Simulation summary

- SrGe(BO₃)₂ (P2₁/c, No. 14): r2SCAN meta-GGA volume 10.8 Å³/atom
- Na2C2O4 (P-1): HSE06 hybrid DFT volume 12.3 Å³/atom; vs experiment: Na2C2O4 (P21/c): volume 11.92 Å³/atom (295 K, diffraction)